Q: What does SevenNet-l3i5 (machine-learned potential) give for Ag7Al3 in C2/m, no. 12 (strained +0.75% in shear between [001] and [010])?
A: The energy relative to the unstrained cell is 0.052 meV/atom and the shear stress is 0.128 GPa.

Task: estimate the AM05 result for SrIrPd in Imma, no. 74.
Answer: density of states within about 0.2 eV of the Fermi level 0.597 states/eV per atom

Task: estimate the PBEsol result for Ag8Cu in P-3m1.
Answer: density of states within about 0.2 eV of the Fermi level 0.267 states/eV per atom

Task: estimate the HSEsol result for MgMnO2 in P2_1/m, no. 11 (strained +0.75% in shear between [100] and [010]).
Answer: magnetic moment 0.00 μB per atom

Q: What does PBEsol give for Ni2PdCuIn2 in P-6m2?
A: The formation energy is -0.07 eV per atom.

Task: estimate the HSE06+BSE result for ordered MgPbSTe0.5Se0.5 in Pm, no. 6.
Answer: binding energy of the lowest direct exciton 0.336 eV, energy of the lowest bright exciton 1.917 eV and onset of strong absorption (10 per μm) 1.752 eV

Task: estimate the SevenNet-l3i5 (machine-learned potential) result for Ta3MoCo2Cu2 in P4mm, no. 99.
Answer: elastic constant C44 73.15 GPa, Poisson's ratio (Hill average) 0.405, longitudinal speed of sound in a polycrystal 4.368 km/s, transverse speed of sound in a polycrystal 1.744 km/s and elastic Debye temperature 242.7 K

Task: estimate the PBEsol result for CeZnCd in P-62m.
Answer: volume 21.8 Å³ per atom

Q: What does WC give for B2 TiRu?
A: The volume is 14.2 Å³ per atom.
When it is measured, the volume is 14.47 Å³/atom (diffraction).

Q: What does optB88-vdW give for Hf2ZrSn2S10 in P-3m1?
A: The electron effective mass is 0.64 electron masses.

Task: estimate the PET-OMat-S (machine-learned potential) result for Pd4In in Imma, no. 74.
Answer: formation energy -0.31 eV per atom

Task: estimate the r2SCAN result for V3HfCN3 in P4/mmm.
Answer: density of states within about 0.2 eV of the Fermi level 0.805 states/eV per atom, spin polarisation near the Fermi level 68.51 % and largest spin moment on one atom 1.544 μB

Task: estimate the WC result for RbIn2TiCl6 in R3, no. 146.
Answer: density of states within about 0.2 eV of the Fermi level 0.675 states/eV per atom, spin polarisation near the Fermi level 100 % and largest spin moment on one atom 0.775 μB

Q: What does PET-MAD-S 1.6 (machine-learned potential) give for HfTaZr in Imma, no. 74?
A: The elastic Debye temperature is 229.2 K.

Q: What does TASK give for LaCo4B in P6/mmm, no. 191 (ferromagnetic)?
A: The density of states within about 0.4 eV of the Fermi level is 0.862 states/eV per atom, the spin polarisation near the Fermi level is -63.24 % and the largest spin moment on one atom is 1.929 μB.

Q: What does r2SCAN+rVV10 give for CS2 in Cmce, no. 64?
A: The calculated smallest direct gap is 3.127 eV.

Task: estimate the PBEsol result for Cs2AgAuCl6 in I4/mmm, no. 139 (uniaxially strained by +2.4% along [001], zero transverse strain).
Answer: electron effective mass 0.30 electron masses

Task: estimate the HSE06 result for Sr2Cu2MgO2Se2 in I4/mmm.
Answer: calculated smallest direct gap 2.400 eV and hole mass (harmonic mean over directions) 0.603 m_e

Q: What does PBEsol give for V4W4Sn in Imm2, no. 44 (at a pressure of 8 GPa)?
A: The volume is 14.5 Å³ per atom.

Task: estimate the vdW-DF3-opt2 result for ordered CoVSe1.5S1.5 in Pm, no. 6.
Answer: calculated band gap 0.00 eV

Task: estimate the r2SCAN result for CrTe2F in R-3m, no. 166.
Answer: volume 26.4 Å³ per atom

Task: estimate the r2SCAN+rVV10 result for TiSnPtSe6 in P312, no. 149 (at a pressure of 2 GPa).
Answer: volume 22.9 Å³ per atom

Q: What does PET-OMat-S (machine-learned potential) give for Cr6FeCoB4 in Amm2, no. 38 (under biaxial strain of -0.8% in the (001) plane)?
A: The volume is 9.1 Å³ per atom.

Task: estimate the HSE06 result for W2RuPt in P4/mmm, no. 123.
Answer: mean Fermi velocity 8.551 10⁵ m/s

Task: estimate the r2SCAN+rVV10 result for ordered In0.75Ga0.25As0.75Sb0.25 in P4/mmm, no. 123.
Answer: reflectance at 589 nm 62.90 %, refractive index at 589 nm 4.602, extinction coefficient at 589 nm 4.270, refractive index at 193 nm 1.160 and extinction coefficient at 193 nm 1.877

Task: estimate the r2SCAN+D3(BJ) result for VP2O6F2 in P-3, no. 147.
Answer: volume 12.4 Å³ per atom

Task: estimate the r2SCAN result for A15 Ta3Au (uniaxial strain ε = -2.4% along [110]).
Answer: density of states within about 0.2 eV of the Fermi level 1.338 states/eV per atom, energy relative to the unstrained cell 4.673 meV/atom and uniaxial stress, positive in tension -3.932 GPa

Q: What does r2SCAN give for Zr5Si2C3 in R-3m (on the lattice of Zr5Ga2C3) (remark: doubtful)?
A: The density of states within about 0.2 eV of the Fermi level is 0.295 states/eV per atom.

Task: estimate the HSE06 result for CrAg3Te4 in P-43m, no. 215.
Answer: magnetic moment 0.18 μB per atom

Q: What does r2SCAN give for Mo3Pt3Co2 in Pmm2, no. 25 (strained +1.5% in shear between [001] and [100])?
A: The magnetic moment is 0.44 μB per atom.

Q: What does EAM (force field) give for Ag5Au2 in I4/mmm, no. 139 (under biaxial strain of +1% in the (100) plane)?
A: The volume is 17.2 Å³ per atom.

Q: What does r2SCAN+SOC give for CaAg6Ge2 in P4/mmm, no. 123 (in the unit cell of CaAg6Sn2)?
A: The density of states within about 0.2 eV of the Fermi level is 0.272 states/eV per atom.